C6H9BrN4O (P-1): theory against experiment

### Volume
| source | value | notes |
|---|---|---|
| r²SCAN+rVV10 | 10.28 Å³/atom | calculated |
| lab | 10.99 Å³/atom | 223 K, diffraction |